{"formula": "cubic BaTiO3", "sg": "Pm-3m", "xc": "revPBE", "calculated lowest direct bandgap [eV]": 1.911, "measured": "band gap 3.41 eV (thermal gap from high-temperature equilibrium conductivity (above 600 C), conductivity minimum vs PO2)"}
{"formula": "ordered AlTe0.5Se0.5", "case": "2D slab", "xc": "PBE0@PBE", "calculated lowest direct bandgap [eV]": 3.358}
{"formula": "Mo2SSe3", "sg": "P3m1", "case": "-1.5% biaxial strain in the (0001) plane", "xc": "GW (G₀W₀@PBE)", "calculated lowest direct bandgap [eV]": 1.840}
{"formula": "K2PtC2", "sg": "P-3m1", "case": "+1% biaxial strain in the (0001) plane", "xc": "DFT (PBE)", "calculated lowest direct bandgap [eV]": 0.969}
{"formula": "rhombohedral ordered Sc0.4In0.4Ga0.2N", "sg": "R3m", "case": "biaxially strained by +0.5% in the (0001) plane", "xc": "DFT-LDA", "calculated lowest direct bandgap [eV]": 1.387}
{"formula": "cubic SrTiO3", "sg": "Pm-3m", "case": "biaxially strained by -1.6% in the (001) plane", "xc": "PW91", "calculated lowest direct bandgap [eV]": 2.192, "measured": "unstrained SrTiO3 (cubic perovskite, Pm-3m): smallest direct gap 3.75 eV (Γ-Γ)"}
{"formula": "ScIn2GaO6", "sg": "R3", "xc": "DFT (PBEsol)", "calculated lowest direct bandgap [eV]": 2.252}
{"formula": "monoclinic ordered Ga1.5Al0.5BN3", "sg": "Cm", "case": "P = 2.5 GPa", "xc": "HSE06@PBE", "calculated lowest direct bandgap [eV]": 4.185}
{"formula": "MgZnO2", "sg": "P3m1", "case": "at 5 GPa", "xc": "DFT (PBE)", "calculated lowest direct bandgap [eV]": 1.813, "measured": "MgZnO2 (alloy, P63mc): band gap 4.5 eV (film)"}
{"formula": "TiWO5", "sg": "I4mm", "xc": "hybrid DFT (HSE06)", "calculated lowest direct bandgap [eV]": 2.036}
{"formula": "monoclinic ordered Sn0.5Ge0.5S0.25Se0.75", "sg": "Pm", "case": "+1.5% shear deformation between [001] and [100]", "xc": "B3LYP", "calculated lowest direct bandgap [eV]": 2.032}
{"formula": "cinnabar (HgS)", "sg": "P3221", "xc": "GW (G₀W₀@PBE)", "calculated lowest direct bandgap [eV]": 1.755, "measured": "band gap 2.1 eV (red form)"}
{"formula": "wurtzite ZnO", "sg": "P63mc", "xc": "GW (G₀W₀@PBE)", "calculated lowest direct bandgap [eV]": 2.044, "measured": "band gap 3.37 eV (300 K)"}
{"formula": "rhombohedral ZnSiN2", "sg": "R3m", "case": "P = 10 GPa", "xc": "hybrid DFT (HSE06)", "calculated lowest direct bandgap [eV]": 2.309}
{"formula": "trigonal LaAlPAs", "sg": "P3m1", "xc": "GW (G₀W₀@PBE)", "calculated lowest direct bandgap [eV]": 1.101}
{"formula": "PbCaZr2O6", "sg": "P4/mmm", "xc": "DFT (r2SCAN)", "calculated lowest direct bandgap [eV]": 3.384}
{"formula": "tetragonal BaPbZr2O6", "sg": "I-42m", "xc": "DFT-LDA", "calculated lowest direct bandgap [eV]": 3.323}
{"formula": "monoclinic ordered Ge0.4Si0.6", "sg": "Cm", "case": "P = 1 GPa", "xc": "hybrid DFT (HSE06)", "calculated lowest direct bandgap [eV]": 1.502}
{"formula": "orthorhombic GaNbO4", "sg": "Cmmm", "xc": "GW (G₀W₀@LDA)", "calculated lowest direct bandgap [eV]": 3.066}
{"formula": "cubic LiBr", "sg": "Pm-3m", "xc": "DFT (PBEsol)", "calculated lowest direct bandgap [eV]": 3.733, "measured": "LiBr (rock salt, Fm-3m): band gap 7.6 eV (mostly low-temperature values)"}
{"formula": "tetragonal YSiGeNbO8", "sg": "I-4m2", "xc": "HSE06+D3(BJ)", "calculated lowest direct bandgap [eV]": 4.877}
{"formula": "orthorhombic ordered W0.25Mo0.75S2", "sg": "Imm2", "case": "-1.5% [100] uniaxial strain", "xc": "GFN1-xTB (tight binding)", "calculated lowest direct bandgap [eV]": 1.600}
{"formula": "VRuSb", "sg": "F-43m", "case": "on the lattice of NbRuSb", "xc": "DFT (PBEsol)", "calculated lowest direct bandgap [eV]": 0.946}
{"formula": "YTeI", "case": "2D slab", "xc": "PW91", "calculated lowest direct bandgap [eV]": 2.456}